Simulation summary

When EuLiSF (P4/nmm) is calculated with LDA (VWN), the net moment is 1.75 μB per atom.

When CdAg2VS4 (I-4) is calculated with OFR2, the net moment is 0.12 μB per atom.

When ordered Sc2Hf0.5Ti0.5In3 (#139) is calculated with DFT (LDA), the net moment is 0.00 μB per atom.

We ran r2SCAN+SOC on MnPb2 (I4/mcm) (remark: not the ground state) and found that its net moment is 1.34 μB per atom.

When CoNi5Al2 (I4/mmm) is calculated with optB88-vdW, the net moment is 0.31 μB per atom.

We ran vdW-DF-C09 on VFeAg2S4 (#38) (keeping the Ag2FeSnS4 lattice) and found that its net moment is 0.13 μB per atom.

When Ag5Eu (#216) is calculated with HISS, the net moment is 1.25 μB per atom.

We ran DFT (PBEsol) on CdMn2NAs (Cmcm) and found that its net moment is 0.00 μB per atom.

When CrAl3 (I4/mmm) is calculated with r2SCAN+rVV10 (remark: not the ground state), the net moment is 0.52 μB per atom.

When 2H-vanadium ditelluride (#194) is calculated with DFT (PBEsol), the net moment is 0.29 μB per atom.

When AlFeCo2 (#225) (uniaxial strain ε = +1.5% along [111]) is calculated with DFT (PBEsol), the net moment is 1.24 μB per atom. Experimentally, unstrained AlFeCo2 (Fm-3m) has a saturation moment per atom of 1.38 μB.

When L10 PtNi (#123) is calculated with v2-sregTM, the net moment is 0.58 μB per atom. Experiment gives Ni0.5Pt0.5 (alloy, Fm-3m) a saturation moment per atom of 0.22 μB (average moment per atom).

We ran DFT (LDA) on CdMn4Nb (#216) (keeping the NbMn4In lattice) and found that its net moment is 0.19 μB per atom.

When FeIrCaGe2 (#22) is calculated with DFT (LDA), the net moment is 0.23 μB per atom.

We ran hybrid DFT (HSE06) on VAu7 (Fm-3m) (on the lattice of VRh7) and found that its net moment is 0.43 μB per atom.

We ran MVS on MnAu5 (Cmmm) (on the lattice of MnPd5) and found that its net moment is 0.74 μB per atom.